First-principles data

spinel CoCr2O4 (Fd-3m)
functional: r²SCAN+U
formation energy from the elements: -2.1 eV per atom
observed: formation enthalpy = -2.12 eV/atom (298 K, thermochemical tables)